## rhombohedral AuCuSn2 (space group R3), -1% biaxial strain in the (0001) plane
PET-OMAD-S (machine-learned potential) results
volume per atom: 20.2 Å^3/atom

## wurtzite ZnTe (space group P63mc)
PW91 results
volume per atom: 29.2 Å^3/atom
experiment: volume = 27.59 Å³/atom (diffraction)

## rhombohedral ordered Sn0.25Ge0.75C (space group R-3m)
LDA results
remark: doubtful: the gap is so narrow that the bands may be crossed or inverted
calculated bandgap: 0.13 eV

## monoclinic CdSCl (space group P21/m)
PET-OMat-S+D3(BJ) (machine-learned potential) results
volume per atom: 22.3 Å^3/atom

## rhombohedral BaTiO3 (space group R3m), +2% biaxial strain in the (0001) plane
PBE results
lattice constant a: 5.863 angstrom
unit-cell parameter c: 7.068 angstrom
density: 5.520 g cm⁻³
avg. NN distance rNN: 2.055 angstrom
min. O–1NN distance: 1.866 angstrom
longest center-to-vertex distance in the O coordination polyhedron: 1.866 angstrom
experiment: unstrained BaTiO3 (P4mm): density = 6.02 g/cm³ (300 K); unstrained BaTiO3 (R3m): a = 5.654, c = 6.954 Å (diffraction)

## trigonal ordered Ge0.5Sn0.5S1.5Se0.5 (space group P3m1)
PET-OMAD-S+D3(BJ) (machine-learned potential) results
wavenumber of the lowest-lying optical phonon at the Brillouin zone centre (negative if imaginary): 40.40 cm^-1

## WMoSe3Te (space group P3m1), -0.75% uniaxial strain along [1-100]
PBE+D3(BJ) results
calculated bandgap: 0.64 eV

## monoclinic ordered In0.1Ga0.1Al0.8As (space group Cm), -1% biaxial strain in the (100) plane
PET-OMat-S (machine-learned potential) results
volume per atom: 23.8 Å^3/atom

## WSTe, sheet, -0.5% biaxial strain in its plane
Stillinger-Weber (force field) results
remark: without LO-TO splitting
highest phonon wavenumber at q = 0 (without LO–TO splitting): 484 cm^-1

## tetragonal Tl5Bi3 (space group I4/mcm)
PBEsol results
DOS within ~0.4 eV of EF: 0.506 states/eV per atom

## trigonal MnZnO2 (space group P3m1), +0.8% uniaxial strain along [1-100]
PBEsol results
remark: not the ground state
net spin moment: 1.24 μ_B/atom

## orthorhombic Sr2RuO2S2 (space group Imm2), +2% biaxial strain in the (001) plane
PBEsol results
calculated bandgap: 0.00 eV

## orthorhombic W5Mo2 (space group Fmmm), +3.6% uniaxial strain along [010]
LDA (VWN) results
DOS within ~0.2 eV of EF: 0.559 states/eV per atom

## Cu3NbTe2S2 (space group Cmm2)
MACE-MPA-0+D3(BJ) (machine-learned potential) results
Voigt–Reuss–Hill shear modulus: 26.37 GPa
isotropic Young's modulus in the Voigt–Reuss–Hill (VRH) scheme: 65.54 GPa
VRH Poisson's ratio: 0.243
vL (polycrystal): 3.735 km s⁻¹
speed of sound (shear waves, polycrystal): 2.177 km s⁻¹
Debye temperature derived from elastic moduli: 254.7 K

## rhombohedral Sn3Ge2Si9 (space group R3m)
r2SCAN results
remark: doubtful: it includes the strain energy of another functional's geometry
formation energy from the elements: 0.14 eV/atom

## tetragonal TiWRu2 (space group P4/mmm)
AM05 results
volume per atom: 14.2 Å^3/atom

## NiAs-type MoN
PBE results
formation energy from the elements: -0.18 eV/atom
experiment: MoN (phase not stated): formation enthalpy = -70 kJ/mol, or -0.363 eV/atom

## monoclinic Pd2Au3Cu2Si3 (space group P2/m), +0.8% uniaxial strain along [010]
PBEsol results
longest center-to-vertex distance in the Cu coordination polyhedron: 2.860 angstrom
mean transverse normal strain: -0.367 %

## orthorhombic Er2Fe2RhSn5 (space group Ibam)
PBE results
formation energy from the elements: -0.32 eV/atom

## orthorhombic TiTaSi4 (space group Amm2)
PBEsol results
remark: doubtful: it includes the strain energy of another functional's geometry
formation energy from the elements: -0.53 eV/atom

## hexagonal KSe (space group P-62m)
PBEsol results
calculated direct band gap: 1.202 eV

## In2PAs (space group P3m1)
r²SCAN+D4 results
wavenumber of the lowest-lying optical phonon at the Brillouin zone centre (negative if imaginary): 49.87 cm^-1

## rutile TiO2 (space group P42/mnm)
GW (G0W0 from PBE) results
calculated bandgap: 3.15 eV
experiment: band gap = 3.05 eV (rutile, 298 K)

## CoTa2O6 (space group C2/m), -0.8% biaxial strain in the (001) plane
PBEsol results
maximum local spin moment: 2.596 μB
strain energy: 1.367 meV/atom
mean biaxial stress (tension positive): -2.030 GPa

## trigonal ordered Sn0.25Ge0.75 (space group P3m1), +1.5% biaxial strain in the (11-20) plane, other dimensions held
r2SCAN results
DOS within ~0.2 eV of EF: 0.050 states/eV per atom
strain energy: 4.901 meV/atom
mean biaxial stress (tension positive): 2.174 GPa

## β-Si3N4 (space group P63/m), +2% uniaxial strain along [0001]
PBEsol+D3(BJ) results
calculated bandgap: 3.59 eV
experiment: unstrained Si3N4 (amorphous): band gap = 5.0 eV (298 K)

## wurtzite ZnO, -0.5% uniaxial strain along [0001]
PBE results
lattice constant a: 3.292 angstrom
unit-cell parameter c: 5.279 angstrom
density: 5.454 g cm⁻³
avg. NN distance rNN: 2.002 angstrom
min. Zn–1NN distance: 2.002 angstrom
longest center-to-vertex distance in the Zn coordination polyhedron: 2.010 angstrom
experiment: unstrained ZnO (wurtzite, P63mc): a = 3.249, c = 5.207 Å (298 K, natural zincite); unstrained ZnO (zincite, P63mc): density = 5.675 g/cm³ (298 K, theoretical, from X-ray diffraction)

## Mn2OS (space group P-6m2), at 10 GPa
PBEsol results
lattice constant a: 2.902 angstrom
unit-cell parameter c: 5.485 angstrom
density: 6.555 g cm⁻³
avg. NN distance rNN: 2.148 angstrom

## SnSe2, sheet
HSE03 results
calculated direct band gap: 1.643 eV

## tetragonal BeZnO2 (space group I-42d)
PBE results
electron effective mass: 0.36 mₑ

## CsCl-type CuZr, +1.5% biaxial strain in the (111) plane
LDA results
remark: doubtful
mean biaxial stress (tension positive): 3.077 GPa

## L10 NiCu (space group P4/mmm)
EAM (force field) results
remark: without LO-TO splitting
highest phonon wavenumber at q = 0 (without LO–TO splitting): 302 cm^-1